Computed values

| Compound | Symmetry | experiment | Method | Remark | Volume [A^3/atom] |
|---|---|---|---|---|---|
| wurtzite LiBr | - | LiBr (Fm-3m): volume = 20.81 Å³/atom (diffraction) | PBEsol+D3 | - | 24 |
| SnSi3O8 | Immm | - | rigid-ion Morse (force field) | - | 9 |
| In5Al | Cmmm, orthorhombic | - | PET-OMat-S (machine-learned potential) | doubtful: it relaxed to a cell whose proportions differ from the given one's by over 8% | 26 |
| NiSi | P4/mmm, tetragonal | NiSi (Pnma): volume = 12.09 Å³/atom (diffraction) | PBEsol | - | 11 |
| BaIrGa2 | R-3m, rhombohedral | - | r²SCAN | - | 24 |
| PdPt4Ag3 | Amm2, orthorhombic | - | PBEsol | - | 15 |
| SrPb5Te6 | P-31m | - | r²SCAN | - | 36 |
| HfIrSb | P-42m, tetragonal | - | r²SCAN | - | 21 |
| Na2GaF5 | C2/m, monoclinic | - | r²SCAN | - | 13 |
| BaCuMnSe3 | Cmcm, orthorhombic | - | r²SCAN | - | 23 |
| Pt3AgGa2 | P4/mmm | - | PET-MAD-S 1.6 (machine-learned potential) | - | 15 |
| Nb10CuRh | C2/m, monoclinic | - | MACE-MPA-0 (machine-learned potential) | - | 17 |
| antifluorite Rb2O | Fm-3m, cubic | volume = 25.52 Å³/atom (diffraction) | HSE06 | - | 26 |
| TaO | Pm-3m, cubic | TaO (Fm-3m): volume = 10.81 Å³/atom (diffraction) | PBEsol | - | 12 |
| GaGe2Sb | I-42d, tetragonal | - | PBEsol | - | 26 |
| Ba3EuTi4O10 | I4/mmm, tetragonal | - | MACE-MPA-0 (machine-learned potential) | - | 15 |
| MgVO3 | Cmcm, orthorhombic | MgVO3 (Cmmm): volume = 13.88 Å³/atom (diffraction) | r2SCAN+rVV10 | - | 14 |
| Zr5Cu2Ga | I4/mmm, tetragonal | - | PBEsol | - | 18 |
| Sr2CdSb2 | Cmc21, orthorhombic | - | HSE06 | - | 34 |
| Ba2PtAl | R3m, rhombohedral | - | r²SCAN | - | 39 |
| HfZrTiNi4As2P2 | Pm | - | PBEsol | - | 14 |
| Si4C3Ge | Pmn21, orthorhombic | - | r²SCAN | - | 13 |
| Cs2PtF4Br2 | I4/mmm, tetragonal | - | PET-MAD-S 1.6+D3(BJ) (machine-learned potential) | - | 24 |
| RbScHgBr6 | P312, trigonal | - | r2SCAN+D3(BJ) | - | 35 |